Calculated properties

Crystal & Symmetry & Case & Theory & Result & expt. \\
\hline
lutetium iron boride (LuFeB₄) & Pbam & - & DFT-PBE & energy of formation -0.66 eV per atom & - \\
double perovskite Ba2FeMoO6 & Fm-3m & - & DFT-PBE & lattice constant a 8.145 Å; density 6.421 g/cm³; mean distance to the nearest neighbour 2.160 Å & a = 8.06 Å (double perovskite) \\
wurtzite GaP & - & ε_[112̄0] = +1%, uniaxial & DFT-PBE & calculated smallest direct gap 1.289 eV & GaP (P63mc): band gap 2.19 eV (nanostructure, film, 10 K, photoluminescence excitation) \\
ordered SnS₀.₅Se₀.₅ & - & two-dimensional (2D) nanosheet & AM05 & mean electron mass 0.19 electron masses & - \\